Calculated properties

According to GGA-PBE, CdHgSe2 [P3m1] (-1.5% uniaxial strain along [1-100]) has an a of 4.372 Å, a length of lattice vector c of 7.223 Å, a volumetric mass density of 6.468 g/cc, an average nearest-neighbor distance ⟨d_NN⟩ of 2.690 Å, a shortest Se–neighbor distance in the first coordination shell of 2.681 Å and a distance from selenium to the furthest atom in its first coordination sphere of 2.715 Å. At the GGA-PBE level, Sr2NiTeO6 [I4/m] (remark: not the ground state) shows a volume per atom of 13.1 Å³ per atom. Experiment gives Sr2NiTeO6 (C2/m) a volume of 12.33 Å³/atom (diffraction). At the PW91 level, wurtzite CdSe [P63mc] shows a bulk modulus B_0 of 46 GPa. In experiments on CdSe (P63mc), the bulk modulus is 53 GPa. According to PBE+U, GdAu3Ge [P4/nmm] has a calculated gap between occupied and unoccupied bands at the sampled k-points (may overestimate the band gap, reported as 0 below 0.1 eV) of 0.00 eV. According to LAK, GeSi3C4 [Pmm2] (-3% isotropic strain within the (001) plane) has a calculated band gap E_g of 0.00 eV. At the CHGNet 0.3.0 (machine-learned potential) level, IrPt [C2/m] (at 8 gigapascals) shows a volume per atom of 14.7 Å³ per atom. At the GGA-PBE level, Hg6SeS2Te3 [P31m] shows a volumetric mass density of 7.373 g/cc, an average nearest-neighbor distance ⟨d_NN⟩ of 2.691 Å, an a of 7.802 Å, a length of lattice vector c of 7.389 Å and a mean Hg-site bond distance (CN = 4) of 2.766 Å. At the GGA-PBE level, WReO6 [P4/mmm] (at 8 gigapascals) shows a calculated band gap E_g of 0.00 eV. At the AM05 level, CuTlO2 [R-3m] (remark: doubtful) shows a N(E) within ~0.2 eV of E_F of 0.329 states/eV per atom. According to PET-OMAD-S+D3(BJ) (machine-learned potential), Cd8SSe7 [Pm] ([100]–[001] shear strain: +4.5%) has a total energy per atom referenced to zero strain of 2.080 meV/atom and a stress in shear of 0.547 GPa. At the MS2 level, TaNbP2 [Pmm2] shows a N(E) within ~0.2 eV of E_F of 0.165 states/eV per atom. At the PBE+D3(BJ) level, I-aurous bromide shows an a of 7.008 Å, a length of lattice vector c of 9.088 Å, a volumetric mass density of 8.240 g/cc, an average nearest-neighbor distance ⟨d_NN⟩ of 2.438 Å, a shortest Br–neighbor distance in the first coordination shell of 2.438 Å and a distance from bromine to the furthest atom in its first coordination sphere of 2.438 Å. Experimentally, AuBr (I41/amd) has a = 6.94, c = 9.252 Å (diffraction). Experimentally, AuBr (phase not stated) has a density of 7.9 g/cm³. According to vdW-DF-C09, BaCu3Ru4O12 [Im-3] has a N(E) within ~0.4 eV of E_F of 0.794 states/eV per atom and a maximum local spin moment of 0.002 μ_B. At the r²SCAN level, GaAl6N7 [R3m] (at 20 gigapascals) shows a reciprocal of the direction-averaged inverse hole effective mass of 0.741 m_e. According to GGA-PBEsol, copper cobalt tin sulphide [Fmm2] (+2% uniaxial deformation along [010]) has a distance from cobalt to the furthest atom in its first coordination sphere of 2.213 Å and a mean strain normal to the load axis of -0.696 %. At the PET-OMat-S (machine-learned potential) level, GeSn5N8 [F-43m] (-3% uniaxial deformation along [001]) shows a volume per atom of 12.9 Å³ per atom.